Calculated properties

Calculations on monoclinic GaAl2N3 [Cm, #8] with Boltzmann equation in r²SCAN yield a share of the lattice thermal conductivity that is tunnelling between modes at 300 K by the Boltzmann equation in r2SCAN of 0.10 %, a ratio of the best direction's lattice thermal conductivity to the worst's at 300 K by the Boltzmann equation in r2SCAN of 1.47, a lattice thermal conductivity in its worst direction at 300 K by the Boltzmann equation in r2SCAN of 105.82 W/(m K), a mean width of the phonons, as a share of their frequency, at 300 K by the Boltzmann equation in r2SCAN of 0.26 %, a mean lattice thermal conductivity at 300 K by the Boltzmann equation in r2SCAN of 129.22 W/(m K) and a mean lattice thermal conductivity in r2SCAN at 300 K in grains of 20 nm of 14.4 W/(m K).

With Boltzmann equation in r²SCAN, we obtain for Cd2Ge2AsP3 [C2] a share of the lattice thermal conductivity that is tunnelling between modes at 300 K by the Boltzmann equation in r2SCAN of 0.51 %, a ratio of the best direction's lattice thermal conductivity to the worst's at 300 K by the Boltzmann equation in r2SCAN of 1.14, a lattice thermal conductivity in its worst direction at 300 K by the Boltzmann equation in r2SCAN of 9.84 W/(m K), a mean width of the phonons, as a share of their frequency, at 300 K by the Boltzmann equation in r2SCAN of 0.84 % and a mean lattice thermal conductivity at 300 K by the Boltzmann equation in r2SCAN of 10.49 W/(m K).

With Boltzmann equation in r²SCAN, we obtain for lapieite (CuNiSbS3) a share of the lattice thermal conductivity that is tunnelling between modes at 300 K by the Boltzmann equation in r2SCAN of 5.16 %, a ratio of the best direction's lattice thermal conductivity to the worst's at 300 K by the Boltzmann equation in r2SCAN of 1.76, a lattice thermal conductivity in its worst direction at 300 K by the Boltzmann equation in r2SCAN of 2.19 W/(m K), a mean width of the phonons, as a share of their frequency, at 300 K by the Boltzmann equation in r2SCAN of 1.84 % and a mean lattice thermal conductivity in r2SCAN at 300 K of 2.79 W/(m K).

Calculations on monoclinic FeCr2Se4 [C2/m, #12] with Boltzmann equation in r²SCAN yield a share of the lattice thermal conductivity that is tunnelling between modes at 300 K by the Boltzmann equation in r2SCAN of 5.37 % and a mean width of the phonons, as a share of their frequency, at 300 K by the Boltzmann equation in r2SCAN of 2.02 %.

Calculations on tetragonal CdSb2 [I4_122, #98] with Boltzmann equation in r²SCAN+rVV10 yield a share of the lattice thermal conductivity that is tunnelling between modes at 300 K by the Boltzmann equation in r2SCAN of 5.00 %, a ratio of the best direction's lattice thermal conductivity to the worst's at 300 K by the Boltzmann equation in r2SCAN of 1.88, a lattice thermal conductivity in its worst direction at 300 K by the Boltzmann equation in r2SCAN of 1.33 W/(m K), a mean width of the phonons, as a share of their frequency, at 300 K by the Boltzmann equation in r2SCAN of 3.10 % and a mean lattice thermal conductivity in r2SCAN with dispersion forces at 300 K of 1.72 W/(m K).

With Boltzmann equation in r²SCAN, we obtain for mullite-type Al5O6(BO3) a share of the lattice thermal conductivity that is tunnelling between modes at 300 K by the Boltzmann equation in r2SCAN of 7.62 %, a ratio of the best direction's lattice thermal conductivity to the worst's at 300 K by the Boltzmann equation in r2SCAN of 1.63, a lattice thermal conductivity in its worst direction at 300 K by the Boltzmann equation in r2SCAN of 6.95 W/(m K), a mean width of the phonons, as a share of their frequency, at 300 K by the Boltzmann equation in r2SCAN of 1.14 %, a mean lattice thermal conductivity at 300 K by the Boltzmann equation in r2SCAN of 9.27 W/(m K) and a mean lattice thermal conductivity in r2SCAN at 300 K in grains of 20 nm of 3.6 W/(m K). Experiment gives it a thermal conductivity of 4.96 W/(m K) (ceramic, 298 K, 99% dense).

Calculations on Gd3MgO [Pm-3m] with Boltzmann equation in r²SCAN yield a share of the lattice thermal conductivity that is tunnelling between modes at 300 K by the Boltzmann equation in r2SCAN of 1.11 % and a mean width of the phonons, as a share of their frequency, in r2SCAN at 300 K of 1.1 %.

With Boltzmann equation in r²SCAN, we obtain for tetragonal ordered MgSn0.5Si0.5As2 [I-4, #82] a share of the lattice thermal conductivity that is tunnelling between modes at 300 K by the Boltzmann equation in r2SCAN of 0.39 %, a ratio of the best direction's lattice thermal conductivity to the worst's at 300 K by the Boltzmann equation in r2SCAN of 1.01, a lattice thermal conductivity in its worst direction at 300 K by the Boltzmann equation in r2SCAN of 14.23 W/(m K), a mean width of the phonons, as a share of their frequency, at 300 K by the Boltzmann equation in r2SCAN of 0.64 % and a mean lattice thermal conductivity in r2SCAN at 300 K of 14.3 W/(m K).

With Boltzmann equation in r²SCAN, we obtain for rhombohedral CuGeAsTe [R3m, #160] a share of the lattice thermal conductivity that is tunnelling between modes at 300 K by the Boltzmann equation in r2SCAN of 0.39 % and a mean width of the phonons, as a share of their frequency, at 300 K by the Boltzmann equation in r2SCAN of 0.83 %.

Calculations on K3Y(BO3)2 [Pnnm] with Boltzmann equation in r²SCAN yield a share of the lattice thermal conductivity that is tunnelling between modes at 300 K by the Boltzmann equation in r2SCAN of 43.81 %, a ratio of the best direction's lattice thermal conductivity to the worst's at 300 K by the Boltzmann equation in r2SCAN of 1.47, a lattice thermal conductivity in its worst direction at 300 K by the Boltzmann equation in r2SCAN of 0.81 W/(m K), a mean width of the phonons, as a share of their frequency, at 300 K by the Boltzmann equation in r2SCAN of 7.62 % and a mean lattice thermal conductivity in r2SCAN at 300 K of 1.03 W/(m K).

With Boltzmann equation in r²SCAN, we obtain for tetragonal CuInSiTe4 [I-4, #82] a share of the lattice thermal conductivity that is tunnelling between modes at 300 K by the Boltzmann equation in r2SCAN of 1.07 %, a ratio of the best direction's lattice thermal conductivity to the worst's at 300 K by the Boltzmann equation in r2SCAN of 1.46, a lattice thermal conductivity in its worst direction at 300 K by the Boltzmann equation in r2SCAN of 3.63 W/(m K), a mean width of the phonons, as a share of their frequency, at 300 K by the Boltzmann equation in r2SCAN of 1.22 % and a mean lattice thermal conductivity in r2SCAN at 300 K of 4.19 W/(m K).

Calculations on chalcopyrite zinc germanium phosphide with Boltzmann equation in r²SCAN yield a share of the lattice thermal conductivity that is tunnelling between modes at 300 K by the Boltzmann equation in r2SCAN of 1.00 %, a ratio of the lattice thermal conductivity in r2SCAN at 300 K in the best direction to that in the worst of 1, a lattice thermal conductivity in r2SCAN at 300 K in the worst direction of 41.46 W/(m K), a mean width of the phonons, as a share of their frequency, in r2SCAN at 300 K of 0.7 % and a mean lattice thermal conductivity at 300 K by the Boltzmann equation in r2SCAN of 41.46 W/(m K). In the lab, it shows a thermal conductivity of 36 W/(m K) (chalcopyrite, single crystal).

With Boltzmann equation in r²SCAN+rVV10, we obtain for monoclinic AgCuSe2 [C2/m, #12] a share of the lattice thermal conductivity that is tunnelling between modes at 300 K by the Boltzmann equation in r2SCAN of 6.00 % and a mean width of the phonons, as a share of their frequency, at 300 K by the Boltzmann equation in r2SCAN of 3.50 %.

Calculations on baddeleyite-type NbON [P21/c] with Boltzmann equation in r²SCAN yield a share of the lattice thermal conductivity that is tunnelling between modes at 300 K by the Boltzmann equation in r2SCAN of 1.98 %, a ratio of the best direction's lattice thermal conductivity to the worst's at 300 K by the Boltzmann equation in r2SCAN of 1.09, a lattice thermal conductivity in its worst direction at 300 K by the Boltzmann equation in r2SCAN of 18.84 W/(m K), a mean width of the phonons, as a share of their frequency, at 300 K by the Boltzmann equation in r2SCAN of 1.02 % and a mean lattice thermal conductivity in r2SCAN at 300 K of 19.7 W/(m K).

With Boltzmann equation in r²SCAN, we obtain for tetragonal ordered AlAs0.5P0.5 [P-4m2, #115] a share of the lattice thermal conductivity that is tunnelling between modes at 300 K by the Boltzmann equation in r2SCAN of 0.06 %, a ratio of the best direction's lattice thermal conductivity to the worst's at 300 K by the Boltzmann equation in r2SCAN of 1.28, a lattice thermal conductivity in its worst direction at 300 K by the Boltzmann equation in r2SCAN of 54.16 W/(m K), a mean width of the phonons, as a share of their frequency, at 300 K by the Boltzmann equation in r2SCAN of 0.34 %, a mean lattice thermal conductivity at 300 K by the Boltzmann equation in r2SCAN of 64.38 W/(m K) and a mean lattice thermal conductivity in r2SCAN at 300 K in grains of 20 nm of 8.21 W/(m K).

With Boltzmann equation in r²SCAN, we obtain for trigonal ordered Ga0.5Al0.5N [P3m1, #156] a share of the lattice thermal conductivity that is tunnelling between modes at 300 K by the Boltzmann equation in r2SCAN of 0.00 %, a ratio of the best direction's lattice thermal conductivity to the worst's at 300 K by the Boltzmann equation in r2SCAN of 1.60, a lattice thermal conductivity in its worst direction at 300 K by the Boltzmann equation in r2SCAN of 132.81 W/(m K), a mean width of the phonons, as a share of their frequency, in r2SCAN at 300 K of 0.3 % and a mean lattice thermal conductivity at 300 K by the Boltzmann equation in r2SCAN of 186.23 W/(m K).

Calculations on monoclinic SiTeS [P2_1/c, #14] with Boltzmann equation in r²SCAN+rVV10 yield a share of the lattice thermal conductivity that is tunnelling between modes at 300 K by the Boltzmann equation in r2SCAN of 2.98 %, a ratio of the best direction's lattice thermal conductivity to the worst's at 300 K by the Boltzmann equation in r2SCAN of 4.15, a lattice thermal conductivity in its worst direction at 300 K by the Boltzmann equation in r2SCAN of 0.77 W/(m K) and a mean width of the phonons, as a share of their frequency, at 300 K by the Boltzmann equation in r2SCAN of 1.29 %.

With Boltzmann equation in r²SCAN+rVV10, we obtain for orthorhombic K2SnO3 (potassium stannate) [Pnma, #62] a share of the lattice thermal conductivity that is tunnelling between modes at 300 K by the Boltzmann equation in r2SCAN of 23.30 %, a ratio of the best direction's lattice thermal conductivity to the worst's at 300 K by the Boltzmann equation in r2SCAN of 2.32, a lattice thermal conductivity in its worst direction at 300 K by the Boltzmann equation in r2SCAN of 1.07 W/(m K), a mean width of the phonons, as a share of their frequency, at 300 K by the Boltzmann equation in r2SCAN of 5.11 % and a mean lattice thermal conductivity at 300 K by the Boltzmann equation in r2SCAN of 1.65 W/(m K).

Calculations on α-calcium pentafluoroaluminate with Boltzmann equation in r²SCAN yield a share of the lattice thermal conductivity that is tunnelling between modes at 300 K by the Boltzmann equation in r2SCAN of 12.70 %, a ratio of the lattice thermal conductivity in r2SCAN at 300 K in the best direction to that in the worst of 1.74, a lattice thermal conductivity in r2SCAN at 300 K in the worst direction of 3.29 W/(m K), a mean width of the phonons, as a share of their frequency, in r2SCAN at 300 K of 4.1 % and a mean lattice thermal conductivity at 300 K by the Boltzmann equation in r2SCAN of 4.68 W/(m K).

Calculations on monoclinic ThTi2O6 (thorium titanate) [C2/m, #12] with Boltzmann equation in r²SCAN yield a share of the lattice thermal conductivity that is tunnelling between modes at 300 K by the Boltzmann equation in r2SCAN of 15.20 %, a ratio of the best direction's lattice thermal conductivity to the worst's at 300 K by the Boltzmann equation in r2SCAN of 1.96, a lattice thermal conductivity in its worst direction at 300 K by the Boltzmann equation in r2SCAN of 2.44 W/(m K), a mean width of the phonons, as a share of their frequency, at 300 K by the Boltzmann equation in r2SCAN of 6.50 %, a mean lattice thermal conductivity at 300 K by the Boltzmann equation in r2SCAN of 3.64 W/(m K) and a mean lattice thermal conductivity in r2SCAN at 300 K in grains of 20 nm of 2.13 W/(m K).

With Boltzmann equation in r²SCAN+rVV10, we obtain for triclinic GeAsS [P-1, #2] a share of the lattice thermal conductivity that is tunnelling between modes at 300 K by the Boltzmann equation in r2SCAN of 0.51 %, a ratio of the best direction's lattice thermal conductivity to the worst's at 300 K by the Boltzmann equation in r2SCAN of 9.98, a lattice thermal conductivity in its worst direction at 300 K by the Boltzmann equation in r2SCAN of 1.65 W/(m K), a mean width of the phonons, as a share of their frequency, at 300 K by the Boltzmann equation in r2SCAN of 0.87 % and a mean lattice thermal conductivity in r2SCAN with dispersion forces at 300 K of 8.3 W/(m K).

With Boltzmann equation in r²SCAN, we obtain for Mg2AlCr3S8 [R-3m] a share of the lattice thermal conductivity that is tunnelling between modes at 300 K by the Boltzmann equation in r2SCAN of 1.62 % and a mean width of the phonons, as a share of their frequency, at 300 K by the Boltzmann equation in r2SCAN of 0.57 %.

Calculations on 2H-aluminum nitride with Boltzmann equation in r²SCAN yield a share of the lattice thermal conductivity that is tunnelling between modes at 300 K by the Boltzmann equation in r2SCAN of 0.03 %, a ratio of the best direction's lattice thermal conductivity to the worst's at 300 K by the Boltzmann equation in r2SCAN of 1.12, a lattice thermal conductivity in its worst direction at 300 K by the Boltzmann equation in r2SCAN of 311.78 W/(m K), a mean width of the phonons, as a share of their frequency, at 300 K by the Boltzmann equation in r2SCAN of 0.19 % and a mean lattice thermal conductivity in r2SCAN at 300 K of 336.99 W/(m K). Measurements on AlN (P63mc) find a thermal conductivity of 285 W/(m K) (295 K).

With Boltzmann equation in r²SCAN, we obtain for BiCdO3 [R3] a share of the lattice thermal conductivity that is tunnelling between modes at 300 K by the Boltzmann equation in r2SCAN of 14.00 %, a ratio of the best direction's lattice thermal conductivity to the worst's at 300 K by the Boltzmann equation in r2SCAN of 1.36, a lattice thermal conductivity in its worst direction at 300 K by the Boltzmann equation in r2SCAN of 2.27 W/(m K), a mean width of the phonons, as a share of their frequency, at 300 K by the Boltzmann equation in r2SCAN of 4.80 % and a mean lattice thermal conductivity in r2SCAN at 300 K of 2.81 W/(m K).